How well do first-principles methods describe C6H6Cl2N2Pt (P21/c)?

### Volume
| source | value | notes |
|---|---|---|
| r2SCAN+rVV10 | 11.78 Å³/atom | calculated |
| lab | 12.42 Å³/atom | 293 K, diffraction |